Calculated properties

We ran PBE+D3 on a (010)-oriented surface of BGaAlP3 (space group Imm2) (5.4 Å film) (remark: doubtful: it includes the strain energy of another functional's geometry) and found that its surface energy per unit area is 1.13 J m-2.
When a (11-20)-oriented surface of ordered Mg0.4Hg0.2Zn0.4Te (space group R3m) (6.8 Å film) is calculated with PET-OMat-S (machine-learned potential), the surface energy per unit area is 0.24 J m-2.
We ran HSE06@PBE on the (100) surface of InAl2PAs2 (space group I-4m2) (10.1 Å film) and found that its calculated lowest direct bandgap is 1.802 eV.
In experiments on ThOSe (P4/nmm), the band gap is 1.65 eV (single crystal, single-crystal optical absorption). When ThOSe (space group P4/nmm) is calculated with PBE0, the calculated maximum gap around the Fermi energy is 2.353 eV and the calculated gap between the highest occupied and lowest unoccupied levels is 2.353 eV.
In experiments on PbSe (Fm-3m), the electron affinity is 4.2 eV. When the (001) surface of rock-salt PbSe (space group Fm-3m) (18.5 Å film) is calculated with revPBE, the electron affinity is 3.39 eV.
We ran DFT (r2SCAN) on the (0001) surface of β-Sn3N4 (space group P63/m) (8.6 Å film) and found that its surface energy per unit area is 1.84 J m-2.
We ran TPSS on Sb substituting for Ge (next to 1 Ge and 3 Si) in SnGe2Si5 (space group P3m1) (1 in 8) (remark: doubtful: it includes the strain energy of another functional's geometry) and found that its substitution energy E_sub is 0.83 eV.
Experimentally, SnSO4 (Pnma) has a volume of 13.87 Å³/atom (diffraction). We ran rev-vdW-DF2 on SnSO4 (space group Pnma) and found that its volume per atom is 13.7 Å^3/atom.